Calculated properties

Within DFT-PBEsol, zinc-blende AlP is found to have a static dielectric constant ε0 of 10. As measured, AlP (F-43m) has a static permittivity of 9.8 (compilation).

Within optB86b-vdW, skutterudite CoP3 is found to have an average volume per atom of 14 Å³/atom. When CoP3 (Im-3) is measured, the volume is 14.33 Å³/atom (diffraction).